Experiment gives unstrained AuIn2 (Fm-3m) a resistivity of 8 μΩ cm (295 K, quoted from Jan et al.). r2SCAN gives fluorite-type AuIn₂ (under biaxial strain of +1.6% in the (001) plane, other dimensions fixed) a resistivity ρ at 300 K of 9.1 μΩ-cm.
r2SCAN predicts that B2 AgSc (Pm3̄m) has a resistivity ρ at 300 K of 19.3 μΩ-cm.
When Hf (P63/mmc) at ambient pressure is measured, the resistivity is 32.2 μΩ cm (293 K). r2SCAN gives hcp hafnium (P6₃/mmc) (at 1 gigapascals) a resistivity ρ at 300 K of 26.9 μΩ-cm.
When Ag (Fm-3m) is measured, the resistivity is 1.59 μΩ cm (bulk). PBEsol gives silver (Ag) a resistivity ρ at 300 K of 1.6 μΩ-cm.
PBEsol gives TaV₂ Laves phase (Fd3̄m) a resistivity ρ at 300 K of 86.8 μΩ-cm.
PBEsol predicts that the titanium molybdenum germanide TiMoGe₂ (P4mm) has a resistivity ρ at 300 K of 15.3 μΩ-cm.
PBEsol gives CN₂NbTa₂ (P6̄m2) (at the lattice parameters of NbW₂CN₂) a resistivity ρ at 300 K of 16.4 μΩ-cm.
r2SCAN predicts that the hafnium niobium nitride HfNbN (P3m1) has a resistivity ρ at 300 K of 33.5 μΩ-cm.
Experimentally, LuH2 (Fm-3m) has a resistivity of 9.3 μΩ cm (cubic fluorite, 295 K, four-probe resistivity). r2SCAN predicts that fluorite-type LuH2 (Fm-3m) has a resistivity ρ at 300 K of 14.0 μΩ-cm.
PBEsol predicts that Al₂PSb (R3̄m) has a resistivity ρ at 300 K of 18.5 μΩ-cm.
r2SCAN predicts that indium monotelluride (InTe) (Fm3̄m) (at 6 gigapascals) has a resistivity ρ at 300 K of 12.8 μΩ-cm.
PBEsol predicts that B2 ruthenium monosilicide has a resistivity ρ at 300 K of 4.5 μΩ-cm.
Experimentally, Cu (Fm-3m) has a resistivity of 1.67 μΩ cm (pure copper). PBEsol predicts that copper (Cu) has a resistivity ρ at 300 K of 1.7 μΩ-cm.
PBEsol gives BaAlGa intermetallic (P6̄m2) a resistivity ρ at 300 K of 114.7 μΩ-cm.
When LaTe (NaCl type, Fm-3m) at ambient pressure is measured, the resistivity is 50 μΩ cm. r2SCAN predicts that rock-salt lanthanum monotelluride (at 4.5 gigapascals) has a resistivity ρ at 300 K of 23.5 μΩ-cm.
Measurements on Ti2AlC (P63/mmc) find a resistivity of 22.6 μΩ cm (298 K, electrical conductivity). PBEsol gives Ti2AlC MAX phase (P63/mmc) a resistivity ρ at 300 K of 11.3 μΩ-cm.
PBEsol predicts that CsCl-type RuTi (under biaxial strain of +1% in the (001) plane, other dimensions fixed) has a resistivity ρ at 300 K of 5.5 μΩ-cm.
r2SCAN predicts that the hafnium titanium carbide Hf₂TiC₃ (P3̄m1) has a resistivity ρ at 300 K of 14.2 μΩ-cm.
When unstrained Y2C (R-3m) is measured, the resistivity is 217 μΩ cm (polycrystal, 300 K). PBEsol gives Y2C (R-3m) (+3% uniaxial strain along [0001]) a resistivity ρ at 300 K of 42.3 μΩ-cm.
PBEsol predicts that TiW₂ intermetallic (P3̄m1) has a resistivity ρ at 300 K of 14.4 μΩ-cm.
As measured, TiAl (P4/mmm) has a resistivity of 31 μΩ cm (295 K). PBEsol predicts that titanium aluminide (TiAl) (P6̄m2) has a resistivity ρ at 300 K of 48.5 μΩ-cm.
When unstrained TaB2 (P6/mmm) is measured, the resistivity is 14 μΩ cm (295 K, handbook value). PBEsol gives AlB2-type tantalum diboride (P6/mmm) (under biaxial strain of -3% in the (112̄0) plane, other dimensions fixed) a resistivity ρ at 300 K of 6.8 μΩ-cm.
Experiment gives unstrained W (bcc, Im-3m) a resistivity of 5.3 μΩ cm (273 K). PBEsol gives tungsten (W) (under biaxial strain of +2% in the (111) plane, other dimensions fixed) a resistivity ρ at 300 K of 6.2 μΩ-cm.
Experiment gives CoSi2 (Fm-3m) at ambient pressure a resistivity of 15 μΩ cm (single crystal, 298 K, high residual resistivity from defects). r2SCAN predicts that fluorite-type CoSi2 (Fm-3m) (at 20 GPa) has a resistivity ρ at 300 K of 6.8 μΩ-cm.
PBEsol gives ε-zirconium dihydride (I4/mmm) (-2.4% [100] uniaxial strain) a resistivity ρ at 300 K of 16.7 μΩ-cm.
PBEsol gives Ni₃Cu₃Sn₂ intermetallic (P6̄m2) a resistivity ρ at 300 K of 10.5 μΩ-cm.
r2SCAN predicts that TaWMoP3 (P-6) has a resistivity ρ at 300 K of 20.6 μΩ-cm.
In the lab, ZrN (Fm-3m) shows a resistivity of 13.6 μΩ cm (cubic (A1)). PBEsol predicts that rock-salt zirconium nitride has a resistivity ρ at 300 K of 11.3 μΩ-cm.
As measured, unstrained Ir (Fm-3m) has a resistivity of 5.3 μΩ cm (298 K, near room temperature). PBEsol gives iridium (Ir) ((001) in-plane biaxial strain of -1.5%) a resistivity ρ at 300 K of 4.0 μΩ-cm.
r2SCAN predicts that B2 AgLu has a resistivity ρ at 300 K of 13.9 μΩ-cm.
PBEsol gives CuY intermetallic (Pm3̄m) a resistivity ρ at 300 K of 17.3 μΩ-cm.
PBEsol predicts that NiAs-type CuSn has a resistivity ρ at 300 K of 5.5 μΩ-cm.